Calculated properties

With PBE+D3(BJ), we obtain for the (110) surface of zinc-blende GaP in F-43m (11.6 Å film) an ionization potential (IP) of 5.3 eV. Measurements on it find an ionisation energy of 6.01 eV ((110) face).

With r2SCAN, we obtain for the (11-20) face of CoPd intermetallic in P-6m2 (8.0 Å film) a magnetic moment of 1.2 μB/atom.

With PBEsol, we obtain for the (0001) surface of beta-Ge3N4 in P63/m (7.7 Å film) an ionization potential (IP) of 6.0 eV.

With PBEsol, we obtain for CrSb2 (chromium antimonide) in Pnnm (remark: not the ground state; doubtful: it relaxed to a cell whose proportions differ from the given one's by over 8%) a ΔHf of 0.1 eV per atom.

With HSE06@PBE, we obtain for a two-dimensional crystal of SSe3W2 in C2/m (1 layer) (remark: doubtful) an E_vac − E_CBM of 3.1 eV.

Calculations on the (001) face of InBi intermetallic in P4/nmm (14.7 Å film) with revPBE (remark: doubtful: it includes the strain energy of another functional's geometry) yield a surface formation energy of 0.1 J m⁻².

Calculations on the (11-20) surface of HfWC in P3m1 (7.7 Å film) with LDA (remark: doubtful: it includes the strain energy of another functional's geometry) yield a surface formation energy of 3.4 J m⁻².

Calculations on SiGe3O8 in P3m1 with LDA yield a ΔHf of -1.8 eV per atom.

With RPBE, we obtain for rock-salt PbTe (remark: doubtful: it includes the strain energy of another functional's geometry) a ΔHf of -0.4 eV per atom. Experiment gives it a formation enthalpy of -70.7 kJ/mol (298 K).

With HSE06@PBE, we obtain for neutral In on the Bi site (In_Bi) in a sheet of BiInSe3 (bismuth indium selenide) (35-atom cell) (remark: doubtful) an ionization potential (IP) of 6.2 eV.

With PBEsol, we obtain for the (010) face of HfTiNbN3 (hafnium titanium niobium nitride) in Imm2 (8.7 Å film) (remark: doubtful) a density of states N(E) averaged over approximately EF ± 0.2 eV of 0.461 states/eV per atom.

Calculations on the (110) face of CaCl2 (calcium chloride) in Fm-3m (7.0 Å film) with HSEsol yield an ionization potential (IP) of 6.9 eV.